Simulation summary

HSE run on PrTeCl (space group P4/nmm) finished: maximum spin magnetic moment on a single atom = 1.917 Bohr magnetons
GGA-PBEsol run on copper(II) chloride, 2D sheet, uniaxial strain ε_yy = +1.2%, y in-plane and ⊥ shortest lattice vector finished: maximum spin magnetic moment on a single atom = 0.464 Bohr magnetons, strain energy per atom = 0.036 meV/atom, uniaxial stress (tension positive) = 0.117 N/m
rVV10+SOC run on NdOAt (space group P4/nmm) finished: maximum spin magnetic moment on a single atom = 2.890 Bohr magnetons, maximum magnitude of the site-projected orbital moment = 2.347 Bohr magnetons
optB88-vdW run on SrV10O15 (space group Cmce) finished: maximum spin magnetic moment on a single atom = 1.538 Bohr magnetons
rVV10 run on ordered CrBr₃.₅Cl₀.₅ (space group Cm), at the lattice parameters of Mo₂Br₇Cl finished: maximum spin magnetic moment on a single atom = 2.506 Bohr magnetons
PBEsol+SOC run on C₄H₁₂Cl₂CoN₂₀ (space group P4nc) finished: maximum spin magnetic moment on a single atom = 0.879 Bohr magnetons, maximum magnitude of the site-projected orbital moment = 0.004 Bohr magnetons
r²SCAN run on Na₂MnSnO₄ (space group P2/m), (001)-layered antiferromagnetic order finished: maximum spin magnetic moment on a single atom = 4.514 Bohr magnetons, E − E_FM (FM-initialized reference) = -2.21 meV per Mn atom
PBE+U run on Ba₃Sr₂V₅O₁₄ (space group P1) finished: maximum spin magnetic moment on a single atom = 2.100 Bohr magnetons
AM05 run on cubic perovskite thallium manganese fluoride, -2% axial strain in the [001] direction finished: maximum spin magnetic moment on a single atom = 4.506 Bohr magnetons [experiment: unstrained TlMnF3 (Pm-3m): ordered moment 4.9 μB (for Mn, neutron powder diffraction)]
LDA run on NiZrGeAs (space group P4/nmm), at 4 GPa finished: maximum spin magnetic moment on a single atom = 0.001 Bohr magnetons
LDA run on BaPrAlO₄ (space group I4mm) finished: maximum spin magnetic moment on a single atom = 1.965 Bohr magnetons
HSE run on YLuCr₂O₈ (space group I-4m2), ferromagnetic finished: maximum spin magnetic moment on a single atom = 0.999 Bohr magnetons